DFT results

At the HSE06@PBE level, W2MoS6 (space group #8) shows a calculated band gap of 1.35 eV.

According to GGA-PBEsol, Pb5Se4Te (space group #166) has a bulk modulus of 52 GPa.

According to GGA-PBE, gamma-LiAlO2 has a mean electron effective mass of 0.48 electron masses.

At the GGA-PBE level, a neutral missing Na atom (v(Na)) (site 2 of 2) in Na2TaNbO6 (space group #146) (40-atom host supercell) (remark: doubtful) shows a net spin moment of the cell of 0.122 μB and a largest spin moment on one atom of 0.009 μB.

At the HSE06@PBE level, ZnTe shows a calculated widest gap near the Fermi level of 2.375 eV and a calculated gap between filled and empty levels of 2.375 eV. Experiment gives ZnTe (F-43m) a band gap of 2.25 eV (cubic, 300 K).

At the GGA-PBEsol level, a neutral missing C atom (v(C)) (site 3 of 3) in moissanite-6H (SiC) (48-atom host supercell) shows a mean outward shift of the defect site's first shell of neighbours of 0.003 Å and a largest shift of a host atom of 0.079 Å.

According to GGA-PBE, Se-site As (As(Se)) in Bi2O2Se (space group #139) (1 in every 5 substituted) (remark: doubtful) has a net spin moment of the cell of 1 μB.

According to GGA-PBEsol, ScInN2 (space group #156) has an elastic constant C33 of 157.2 GPa, an elastic constant C44 of 49.18 GPa, a Poisson's ratio (Hill average) of 0.348, a longitudinal speed of sound in a polycrystal of 6.180 km/s, a transverse speed of sound in a polycrystal of 2.980 km/s and an elastic Debye temperature of 407.1 K.

According to LAK, Al-site Hg (Hg(Al)) in MgAlB4 (space group #71) (1 in every 4 substituted) (remark: doubtful: it includes the strain energy of another functional's geometry) has a substitution energy of 4.55 eV.

According to HSE06@PBE, Ga2PAs(100) surface (space group #31) (slab thickness = 3.9 Å) has a calculated band gap of 2.38 eV. Experiment gives bulk Ga2PAs (alloy, F-43m) a band gap of 2.0 eV (300 K).

According to HSE03, Se-site P (P(Se)) (site 5 of 6) in Mg3Cd2ZnSe6 (space group #8) (8.33% P doping) has a calculated widest gap near the Fermi level of 1.849 eV, a calculated gap between filled and empty levels of 0.000 eV, a net spin moment of the cell of 1 μB and a largest spin moment on one atom of 0.256 μB.

According to HSE06@PBE, GeSiN2O(010) surface (space group #9) (slab thickness = 8.5 Å) has an electron affinity of 3.87 eV.

At the GGA-PBEsol level, Ba2ZrSnO6 (space group Fm-3m) shows a mean electronic relative permittivity of 4.659, a long-wavelength refractive index (mean over directions) of 2.159 and a birefringence (extraordinary less ordinary index) of 0.000.

At the r²SCAN level, N-site C (C(N)) (site 2 of 6) in ScAlN2 (space group #156) (1 in every 18 substituted) shows a calculated widest gap near the Fermi level of 2.018 eV and a calculated gap between filled and empty levels of 0.000 eV.

At the GGA-PBEsol level, NaLi2Sb (space group #186) shows a longitudinal speed of sound in a polycrystal of 4.138 km/s, a transverse speed of sound in a polycrystal of 2.470 km/s and an elastic Debye temperature of 288.0 K.

According to GGA-PBEsol, a neutral missing Li atom (v(Li)) (6-fold site) in Li4NI (space group #166) (24-atom host supercell) (remark: doubtful) has a net spin moment of the cell of 1 μB.